DFT results

r2SCAN+SOC predicts that Hg₄SiGe₃Te₄ (P3m1, #156) (remark: doubtful) has a density of states within about 0.4 eV of the Fermi energy of 0.220 states/eV per atom.
vdW-DF3-opt1 gives TiMo₃S₂Se₆ (P3m1, #156) (-4.5% biaxial (0001) strain at constant perpendicular cell length) a density of states within about 0.4 eV of the Fermi energy of 0.234 states/eV per atom.
vdW-DF predicts that Ca₃FeNb₂O₉ (P3̄m1, #164) has a density of states within about 0.4 eV of the Fermi energy of 0.159 states/eV per atom, a spin polarisation near the Fermi level of -92.88 % and a largest atomic spin magnetic moment of 3.704 μB.
DFT-PBEsol predicts that Zr₃NbV₄Ge₄ (I4mm, #107) has a density of states within about 0.4 eV of the Fermi energy of 0.510 states/eV per atom, a GH of 74.98 GPa, a Hill-averaged Young's modulus of 196.1 GPa, a C11 of 365.7 GPa, a C12 of 39.41 GPa and a C13 of 96.31 GPa.
DFT-PBEsol gives Ge₇Sb (R3m, #160) (remark: doubtful) a density of states within about 0.4 eV of the Fermi energy of 0.541 states/eV per atom.
DFT (r2SCAN) predicts that Ga₃N₂As (P3m1, #156) ((101̄0) in-plane biaxial strain of +2%) has a density of states within about 0.4 eV of the Fermi energy of 0.093 states/eV per atom and a mean in-plane normal stress in the tension-positive convention of 4.613 GPa.
DFT-PBEsol predicts that RuPdSi (P4/nmm) has a density of states within about 0.4 eV of the Fermi energy of 0.989 states/eV per atom and a highest phonon frequency at q = 0 for the cell used in the calculation of 423.5 cm-1.
DFT (r2SCAN) predicts that CaRuP (P4/nmm) (remark: doubtful: the cell's symmetry or starting geometry may have kept it from a lower structure) has a density of states within about 0.4 eV of the Fermi energy of 0.541 states/eV per atom and a highest phonon frequency at q = 0 for the cell used in the calculation of 354.1 cm-1.
DFT (r2SCAN) predicts that CrWMo₂Pt₈ (I4/mmm, #139) has a density of states within about 0.4 eV of the Fermi energy of 0.715 states/eV per atom, a spin polarisation near the Fermi level of 6.99 %, a highest phonon frequency at q = 0 for the cell used in the calculation of 262.4 cm-1 and a largest atomic spin magnetic moment of 2.358 μB.
DFT (r2SCAN) gives magnetite (Fe₃O₄) (+3% [001] uniaxial strain) a density of states within about 0.4 eV of the Fermi energy of 0.485 states/eV per atom, a spin polarisation near the Fermi level of -99.90 %, a largest atomic spin magnetic moment of 3.959 μB, an E(ε) − E(0) of 4.244 meV atom⁻¹ and a uniaxial normal stress (compression negative) of 4.356 GPa. When unstrained Fe3O4 (Fd-3m) is measured, the ordered moment is 4 μB (powder, for Fe, 298 K, A (tetrahedral) site, room temperature uncertain).
LDA (VWN) predicts that PtMn (P4/mmm) (+2.25% biaxial strain in the (110) plane) has a density of states within about 0.4 eV of the Fermi energy of 0.625 states/eV per atom and a largest atomic spin magnetic moment of 3.598 μB. When unstrained PtMn (P4/mmm) is measured, the ordered moment is 4.3 μB (powder, for Mn, 295 K, neutron diffraction).
BEEF-vdW gives SrWO3 (Pm-3m) a density of states within about 0.4 eV of the Fermi energy of 0.370 states/eV per atom.